r2SCAN+D3(BJ) run on PbZrHf₂Se₈ [P3m1] finished: enthalpy of formation = -1.2 eV atom⁻¹
DFT (PBEsol) run on NbVCN [R3̄m] finished: electron-phonon resistivity at 300 K = 45 uOhm cm
HISS run on PtFe₂ [Cmmm] (remark: doubtful: it relaxed to a cell whose proportions differ from the given one's by over 8%) finished: magnetization M = 2.3 μB/atom
hybrid DFT (HSE06) run on Zn₂OSe [I4̄2d] finished: average volume per atom = 17 A^3/atom
DFT (r2SCAN) run on Mn₄MgSe₂Te₃ [I4̄m2] finished: enthalpy of formation = -0.8 eV atom⁻¹
DFT (PBEsol) run on ordered TiPtSn₀.₂₅Si₀.₇₅ [P4̄3m] finished: average volume per atom = 17 A^3/atom
revM11 run on ZnSbI [Cmcm] finished: calculated direct gap Eg,dir = 6.059 eV
hybrid DFT (HSE06) run on ordered Mg₀.₂Cd₀.₄Zn₀.₄Se [I4̄m2], keeping the MgHg₂Zn₂Se₅ lattice (remark: without LO-TO splitting) finished: top zone-centre optical mode = 316 cm⁻¹
DFT (PBEsol) run on Cu₃YGe [P4mm] (remark: without LO-TO splitting) finished: top zone-centre optical mode = 273 cm⁻¹
MACE-MPA-0 (machine-learned potential) run on CGe₂Si₅ [P3m1], applied [112̄0]–[11̄00] shear of +1.5% finished: lowest zone-center optical phonon frequency (negative if imaginary) = 73.31 cm⁻¹
PBEsol+DMFT run on TiF [R-3m], +1% biaxial strain in the (0001) plane finished: maximum dynamically screened moment of a d shell in the paramagnetic state = 0.064 μ_B, maximum short-time (τ = 0) d-shell moment = 1.552 μ_B, mass enhancement m*/m = 1.252
SG4 run on antiperovskite InTi₃N, uniaxial strain ε = +3% along [001] finished: average volume per atom = 14 A^3/atom
DFT (r2SCAN) run on SrMg4S2O3 [Cm] finished: mean electronic dielectric constant ε∞ = 3.734, directionally averaged long-wavelength refractive index = 1.932
SevenNet-l3i5 (machine-learned potential) run on AuAg₂Pd₆Mg₃ [C2/m], (001) in-plane biaxial strain of +1.6% finished: strain-induced change in total energy = 5.253 meV/atom, mean biaxial stress (tension positive) = 3.102 GPa
hybrid DFT (HSE06) run on AlYPd2 [P4/mmm] finished: calculated bandgap = 0.0 eV
DFT (PBEsol) run on InB₄N₅ [Imm2] finished: effective mass of electrons = 0.49 m₀
hybrid DFT (HSE06) run on 2H-zinc monosulfide, uniaxial strain ε = +0.75% along [11̄00] finished: calculated bandgap = 3.3 eV; vs experiment: unstrained ZnS (2H, P63mc): band gap 3.91 eV (2 K, gap at Gamma)
SevenNet-l3i5 (machine-learned potential) run on W₃TiTa [I4mm] finished: average volume per atom = 16 A^3/atom
r2SCAN+D3(BJ) run on yttrium orthoniobate [F4̄3m] (remark: without LO-TO splitting) finished: top zone-centre optical mode = 961 cm⁻¹; vs experiment: YNbO4 (M fergusonite (monoclinic), C2/c): highest zone-centre phonon 832 cm⁻¹ (Raman-active modes only, Raman spectroscopy)
DFT (PBEsol) run on AlScYN₃ [P3m1] (remark: doubtful: the gap is so narrow that the bands may be inverted) finished: effective mass of electrons = 0.27 m₀
DFT (PBEsol) run on Sc₂Y₄C₃ [C2/m] finished: K0 = 65 GPa
hybrid DFT (HSE06) run on GaV₄Ge [P4/mmm], +2% biaxial (001) strain at constant perpendicular cell length finished: calculated bandgap = 0.0 eV
DFT-LDA run on GaZrSc₂C [P4/mmm] finished: average volume per atom = 17 A^3/atom
HSE06+D3(BJ) run on Sr4AgAs [P2/m] finished: K0 = 20 GPa
r2SCANh run on SnSe₂O₆ [P2₁/c], (100) in-plane biaxial strain of +2.4% finished: calculated direct gap Eg,dir = 5.043 eV
DFT (r2SCAN) run on aluminium tetraoxycarbide [Cmc2₁], uniaxial strain ε = +2% along [010] finished: average volume per atom = 12 A^3/atom; vs experiment: unstrained Al4CO4 (Cmc21): volume 12.46 Å³/atom (diffraction)
DFT (PBEsol) run on Pb₂BaO₃ [C2/c] finished: K0 = 39 GPa
r2SCAN+D3(BJ)-ATM run on BaSrTa2N2O4 [I4mm] finished: enthalpy of formation = -2.7 eV atom⁻¹
rVV10 run on ordered InI₀.₅Cl₀.₅Br₂ [P1] (remark: without LO-TO splitting) finished: top zone-centre optical mode = 224 cm⁻¹
evGW0@r2SCAN run on In2Ga2AlAs5 [Imm2] finished: calculated bandgap = 1.3 eV
MS1 run on CdLiKS₂ [P3m1] finished: harmonic mean of the directional hole effective masses = 0.747 m₀
optB88-vdW run on Cu₃Si₂ [R3̄m], applied [0001]–[11̄00] shear of +3.38% finished: DOS within ~0.2 eV of EF = 0.271 states/eV per atom